{"compound": "CdSiBi2", "space_group": "P-4m2", "method": "GGA-PBEsol", "remark": "doubtful", "average vF [10⁵ m/s]": 5.817}
{"compound": "NiAs-type CrSb", "space_group": "P63/mmc", "system": "-1% uniaxial strain along [11-20]", "method": "PET-OMat-S (machine-learned potential)", "cell volume per atom [Å3/atom]": 20, "experiment": "unstrained CrSb (P63/mmc): volume 19.88 Å³/atom (diffraction)"}